LaGaAl [C2/m]
functional: r2SCAN+D4+SOC
V/N: 23 Å³/atom

MgCu2HfTe4 [I-42m, no. 121], -3% isotropic strain within the (001) plane
functional: PBEsol
V/N: 28 Å³/atom

BaCuSn3 [I4mm, no. 107], +1% isotropic strain within the (100) plane
functional: BEEF-vdW
V/N: 28 Å³/atom

RuPt [P4/nmm, no. 129]
functional: PBEsol
V/N: 14 Å³/atom

ScGaAu2O6 [P2/m]
functional: MACE-MPA-0 (machine-learned potential)
V/N: 13 Å³/atom

ZrTi4NbN6 [P3m1, no. 156]
functional: optPBE-vdW
V/N: 10 Å³/atom

Mg2CdZnTe4 [Cm, no. 8], uniaxial strain ε = -1.5% along [010]
functional: PET-OMat-S (machine-learned potential)
V/N: 34 Å³/atom

SnPb2SiO8 [Immm, no. 71]
functional: PBEsol
V/N: 12 Å³/atom

GaP [P42/mnm, no. 136]
functional: GFN1-xTB (tight binding)
V/N: 24 Å³/atom
experiment: GaP (F-43m): volume 20.24 Å³/atom (diffraction)

LiNbO3-type MgTiO3 [R3c, no. 161]
functional: PBEsol
V/N: 10 Å³/atom
experiment: MgTiO3 (R-3): volume 10.25 Å³/atom (diffraction)

Mg2Zn4S3Se3 [P2/m, no. 10]
functional: r2SCAN
V/N: 18 Å³/atom

GaAl2As3 [I-4m2, no. 119], at a pressure of 1 GPa
functional: PET-MAD-S 1.6+D3(BJ) (machine-learned potential)
V/N: 22 Å³/atom

MgSc2ZrO [P4/mmm, no. 123]
functional: PBEsol
V/N: 17 Å³/atom

CaBe2P2 [P-3m1, no. 164]
functional: PBEsol
V/N: 16 Å³/atom

Tl2Ga2S3Te [P3m1, no. 156], at a pressure of 1.5 GPa
functional: r2SCAN+D3(BJ)
V/N: 26 Å³/atom

ScInAl2N4 [R-3m, no. 166], at a pressure of 10 GPa
functional: SOGGA
V/N: 10 Å³/atom

K2Na2SiO4 [C2/m]
functional: WC
V/N: 14 Å³/atom

LaBi2O4Br [P4/mmm, no. 123], uniaxial strain ε = -0.8% along [100]
functional: r2SCAN+D3(BJ)-ATM
V/N: 18 Å³/atom

SnPb5C4Ge2 [P1]
functional: PBEsol
V/N: 22 Å³/atom

zinc blende BP
functional: BLYP
V/N: 12 Å³/atom
experiment: volume 11.68 Å³/atom (diffraction)

Al4AsSb3 [P3m1]
functional: PBEsol
V/N: 28 Å³/atom

BaZrSb2O8 [P-3m1, no. 164]
functional: r2SCAN+D3(BJ)-ATM
V/N: 18 Å³/atom

SrZnOTe [P63mc, no. 186], -0.75% isotropic strain within the (10-10) plane
functional: PBEsol
V/N: 23 Å³/atom

BaTe3 [P-421m, no. 113]
functional: HSE06
V/N: 36 Å³/atom